* fcc titanium, ε_biax = -0.8% in the (111) plane: PBEsol lattice parameter along the a axis 4.044 Å, density ρ 4.808 g/cc, mean distance to the closest neighbouring atom 2.846 Å, shortest center-to-vertex distance in the Ti coordination polyhedron 2.846 Å, longest Ti bond length in the first coordination shell 2.873 Å, relative change in the (111) interplanar spacing 0.646 %; vs lab value: Ti (fcc, Fm-3m): a = 4.116 Å (film, nanostructure, nanocrystalline, ECR plasma sputtered on NaCl, X-ray and electron diffraction); unstrained Ti (α, hexagonal, P63/mmc): density = 4.5 g/cm³
* β-cristobalite SiO2 in I-42d: r2SCAN+D3(BJ) (remark: doubtful: it includes the strain energy of another functional's geometry) heat of formation -2.93 eV/atom; vs lab value: SiO2 (P3121): formation enthalpy = -910.9 kJ/mol (298 K, Kubaschewski thermochemical tables)
* fluorite-type PtGa₂ in Fm3̄m, ε_biax = -2% in the (110) plane: PBE atomic volume 17.9 Å³ per atom; vs lab value: unstrained PtGa2 (Fm-3m): volume = 17.21 Å³/atom (diffraction)
* rock-salt ScN in Fm-3m: WC atomic volume 11.2 Å³ per atom; vs lab value: volume = 11.46 Å³/atom (diffraction)
* tetragonal B₂NAs in P4̄m2, +3% uniaxial deformation along [110]: GFN1-xTB (tight binding) atomic volume 9.7 Å³ per atom
* hexagonal LiMg in P6̄m2: PET-OMAD-S (machine-learned potential) bulk modulus 24 GPa
* tetragonal Hf₂CN in P4/mmm: r2SCAN phonon-induced electrical resistivity parallel to the basal plane at 300 K 13.24 micro-ohm cm, phonon-limited resistivity along the c axis at 300 K 11.45 micro-ohm cm, electron-phonon coupling strength λ 0.475, electron mean free path (EMFP) at 300 K 9.584 nm
* AuCu3-type YIn3 in Pm-3m: LDA density of states N(E) averaged over approximately EF ± 0.2 eV 0.438 states/eV per atom, Fermi-surface average of vF 7.163 10⁵ m/s
* γ-vanadium dihydride in Fm3̄m: LDA atomic volume 5.9 Å³ per atom; vs lab value: volume = 6.49 Å³/atom (diffraction)
* rocksalt titanium(IV) carbide: PBEsol density of states N(E) averaged over approximately EF ± 0.4 eV 0.163 states/eV per atom, polarization-averaged intraband plasma energy 3.598 eV, (ρλ)_avg over directions 23.50 10⁻¹⁶ Ω m²
* cubic NiSi₂ (nickel disilicide) in Fm3̄m, -0.75% uniaxial deformation along [001]: r2SCAN ab-plane ρ × λ 13.58 10⁻¹⁶ Ω m², (ρλ)_c 14.90 10⁻¹⁶ Ω m², strain energy per atom 0.250 meV per atom, uniaxial stress σ (positive in tension) -0.779 GPa
* cubic strontium difluoride in Fm3̄m, ε_biax = -1.5% in the (110) plane: vdW-DF-cx atomic volume 15.8 Å³ per atom; vs lab value: unstrained SrF2 (Fm-3m): volume = 16.26 Å³/atom (diffraction)
* NiAs-type scandium monotelluride, -1.2% uniaxial deformation along [0001]: PBEsol atomic volume 24.5 Å³ per atom
* tetragonal TaAgCo₂ in P4/mmm: r2SCAN (remark: doubtful) density of states N(E) averaged over approximately EF ± 0.2 eV 0.150 states/eV per atom
* tetragonal MoZrTiN₃ in I4mm: SevenNet-0 (machine-learned potential) elastic constant C44 31.30 GPa, Poisson's ratio νH in the Hill approximation 0.369, longitudinal wave speed cL in a polycrystal 6.787 km/s, shear sound speed (polycrystalline) 3.095 km/s, Debye temperature derived from elastic moduli 470.8 K
* tetragonal YNi₂B₂C (yttrium nickel borocarbide) in I4/mmm: PBEsol atomic volume 10.6 Å³ per atom
* rocksalt magnesium monosulfide: LDA CBM effective mass 0.34 m0
* shandite Ni₃Sn₂S₂: RPBE density of states N(E) averaged over approximately EF ± 0.2 eV 0.508 states/eV per atom
* Na2Te in Fm-3m: PET-OMat-S (machine-learned potential) atomic volume 32.9 Å³ per atom; vs lab value: volume = 32.60 Å³/atom (diffraction)
* SrGaSiH in P3m1: PBEsol atomic volume 18.0 Å³ per atom; vs lab value: volume = 19.00 Å³/atom (diffraction)
* tetragonal GaAlN₂ in P4/mmm, under uniaxial strain of +1.5% in the [110] direction, other dimensions fixed: PBEsol mean distance to the closest neighbouring atom 2.071 Å, shortest center-to-vertex distance in the Ga coordination polyhedron 2.071 Å, longest Ga bond length in the first coordination shell 2.102 Å
* ZrTaNb2N4 in P4mm: PBEsol (remark: without LO-TO splitting) maximum zone-center phonon frequency (no LO-TO splitting) 590 cm⁻¹
* Al2PAs in P-4m2, +1% biaxial strain in the (001) plane: PBEsol longitudinal wave speed cL in a polycrystal 6.613 km/s, shear sound speed (polycrystalline) 3.743 km/s, Debye temperature derived from elastic moduli 443.4 K
* D022 vanadium trialuminide in I4/mmm, -0.8% uniaxial deformation along [110]: PBE frequency of the lowest Γ-point optical mode (negative values denote imaginary frequencies) 215.6 cm⁻¹
* tetragonal zirconium oxide, (001)-plane biaxial strain: +3%, cell clamped out of plane: rVV10 strain energy per atom 33.51 meV per atom, direction-averaged in-plane stress σip (positive for tension) 14.55 GPa
* SiSn in Imm2: PBEsol atomic volume 28.3 Å³ per atom
* AgTiS2 in P-3m1: WC calculated bandgap energy 0.00 eV
* Nb in Im-3m, at 6 GPa: WC density of states N(E) averaged over approximately EF ± 0.2 eV 1.450 states/eV per atom, Fermi-surface average of vF 5.840 10⁵ m/s, polarization-averaged intraband plasma energy 9.672 eV, (ρλ)_avg over directions 3.749 10⁻¹⁶ Ω m²; vs lab value: Nb (Im-3m) at ambient pressure: plasma energy = 7.21 eV (from infrared Drude fit, optical), product of resistivity and mean free path = 3.72 10⁻¹⁶ Ω m² (the material constant of Mayadas et al.)
* fluorite-type SrCl2 in Fm-3m, -1.5% uniaxial strain along [111]: PBE atomic volume 29.3 Å³ per atom; vs lab value: unstrained SrCl2 (Fm-3m): volume = 28.30 Å³/atom (diffraction)
* WMoC in R3m: r2SCAN bulk resistivity at room temperature 13.5 micro-ohm cm
* beta-brass (CuZn), ε_biax = -1% in the (111) plane: LDA density of states N(E) averaged over approximately EF ± 0.2 eV 0.240 states/eV per atom, Fermi-surface average of vF 13.04 10⁵ m/s
* tetragonal TiSi₂C₃ in I4̄m2, ε_biax = +0.5% in the (001) plane: PBEsol frequency of the lowest Γ-point optical mode (negative values denote imaginary frequencies) 211.6 cm⁻¹, direction-averaged lattice contribution to the thermal conductivity at 300 K 102.9 W/(m K), lattice thermal conductivity perpendicular to the c axis at 300 K 128.1 W/(m K), average κL at 300 K (isotopically pure) 113.9 W/(m K)